Crystal & Space group & Method & Remark & Magnetic moment [μB per atom] & observed \\
\hline
monoclinic Ca3ZnGe3 & C2/m & r2SCAN & - & 0.00 & - \\
hexagonal YZn3P3 & P6_3/mmc & r2SCAN & - & 0.00 & - \\
trigonal aluminium vanadate & P3_121 & r2SCAN & - & 0.00 & - \\
triclinic SrLa3Al2Ir2O12 & P1 & r2SCAN & - & 0.05 & - \\
tetragonal SrRhZn & P4/nmm & r²SCAN+rVV10 & - & 0.00 & - \\
tetragonal MnFeAl2 & I4/mmm & r2SCAN & - & 0.00 & MnFeAl2 (alloy, Pm-3m): saturation moment per atom = 0.44 μB (2 K, SQUID) \\
orthorhombic bismuth(III) selenide & Pnma & vdW-DF-cx & - & 0.00 & - \\
CrCo7As24 & R-3 & r2SCAN & the magnetic order is undecided & 0.00 & - \\
GdLuAcO3N & Pnma & r2SCAN & - & 0.00 & - \\
tetragonal Na2Ba5In8Se5 & I4/mmm & r2SCAN & - & 0.00 & - \\
rhombohedral Sr6Ta5O18 & R-3 & r2SCAN & - & 0.03 & - \\
monoclinic ZIS & P2_1/m & r²SCAN+rVV10 & - & 0.00 & - \\
tetragonal SrThSb & I4/mmm & r²SCAN+rVV10 & - & 0.00 & - \\
monoclinic MnAuBi3 & P2_1/m & r2SCAN & - & 0.00 & - \\
tetragonal Zn3Al2As4 & P-42m & r²SCAN+rVV10 & - & 0.00 & - \\
triclinic Ca16YCu31O64 & P-1 & r²SCAN+U & - & 0.00 & - \\